HNTh (space group F4̄3m, cubic)
functional: DD-r²SCANH with spin-orbit coupling
computed band gap Eg: 3.24 eV

AuMg₃ (space group P4₂/mnm, tetragonal)
functional: r2SCAN meta-GGA
computed band gap Eg: 0.00 eV

Cd2(CN2)Br2 (space group C2/m)
functional: r2SCAN meta-GGA
computed band gap Eg: 2.33 eV

AgBa₃GaGeO₈ (space group Cm, monoclinic)
functional: r²SCAN+U
computed band gap Eg: 1.20 eV

MgMn3Ni4 (space group Im-3m)
functional: r2SCAN meta-GGA
computed band gap Eg: 0.00 eV

K₂MgS₂ (space group Ibam, orthorhombic)
functional: HSE06 hybrid DFT
computed band gap Eg: 3.90 eV

H₇MnNb (space group C2/c, monoclinic)
functional: r2SCAN meta-GGA
computed band gap Eg: 0.67 eV

K₃MnN₃ (space group C2/m, monoclinic)
functional: r2SCAN meta-GGA
computed band gap Eg: 1.17 eV

Bi₂SeTe₂ (space group R3̄m, rhombohedral)
functional: HSE06+D3
computed band gap Eg: 0.38 eV
lab value: band gap 0.3 eV (kawazulite, rhombohedral tetradymite-type, single crystal, 295 K, infrared reflectance with Kramers-Kronig analysis)

HgTe₂Tl₂ (space group I4̄2d, tetragonal)
functional: HSE06 hybrid DFT
computed band gap Eg: 1.13 eV

F₃Pb (space group P4₂/mcm, tetragonal)
functional: r²SCAN+rVV10
computed band gap Eg: 2.25 eV

AsLi₅Te (space group P6₃/mmc, hexagonal)
functional: HSE06 hybrid DFT
computed band gap Eg: 2.38 eV

RbNa2VO4 (space group Pmn21)
functional: HSE06 hybrid DFT
computed band gap Eg: 5.75 eV

arsenopyrite-type P₂Rh (space group P2₁/c, monoclinic)
functional: HSE06 hybrid DFT
computed band gap Eg: 0.82 eV
lab value: optical gap 1.0 eV (300 K, direct, approximate)

Cl₆GaRb₂Ti (space group C2/m, monoclinic)
functional: r²SCAN+U
computed band gap Eg: 1.74 eV

K2CoFeO4 (space group I-4)
functional: r²SCAN+U
computed band gap Eg: 1.28 eV

Hf₇PTi₂ (space group P6̄m2, hexagonal)
functional: r2SCAN meta-GGA
computed band gap Eg: 0.00 eV

AlGeScTi₂ (space group I4/mmm, tetragonal)
functional: DFT (PBE)
computed band gap Eg: 0.00 eV

Ca2NiIrO6 (space group P21/c)
functional: r²SCAN+U
computed band gap Eg: 0.65 eV

BiCsS₂ (space group R3̄m, rhombohedral)
functional: HSE06 with spin-orbit coupling
computed band gap Eg: 1.41 eV
lab value: BiCsS2 (γ): band gap 1.1 eV

MnNiZn (space group I4mm)
functional: r2SCAN meta-GGA
computed band gap Eg: 0.00 eV

AsAu₂Rb (space group I4₁/amd, tetragonal)
functional: HSE06 hybrid DFT
computed band gap Eg: 1.26 eV

Br₄CuHgLi (space group I4̄, tetragonal)
functional: HSE06 hybrid DFT
computed band gap Eg: 2.20 eV

H-phase CSTi₂
functional: r2SCAN meta-GGA
computed band gap Eg: 0.00 eV
lab value: band gap 0 eV (MAX phase, a metal, no gap)

DyGaPt₂ (space group P6₃/mmc, hexagonal)
functional: DFT (PBE)
remark: 4f levels left out
computed band gap Eg: 0.00 eV

BaGeMg (space group P4/nmm, tetragonal)
functional: HSE06 hybrid DFT
computed band gap Eg: 0.00 eV

NO₂ (space group Im3̄, cubic)
functional: HSE06 hybrid DFT
computed band gap Eg: 4.62 eV

KO₃Sb (space group Fd3̄m, cubic)
functional: HSE06 hybrid DFT
computed band gap Eg: 3.22 eV

ZnSnN2 (space group Pmc21)
functional: HSE06 hybrid DFT
computed band gap Eg: 1.29 eV

delafossite AlCuO₂ (space group R3̄m, rhombohedral)
functional: r²SCANh
computed band gap Eg: 3.17 eV

MnHg (space group Pnma)
functional: r2SCAN meta-GGA
computed band gap Eg: 0.00 eV
lab value: MnHg (Pm-3m): band gap 0 eV (metallic, no gap)

BiBr (space group C2/m, monoclinic)
functional: r²SCAN+rVV10
computed band gap Eg: 0.62 eV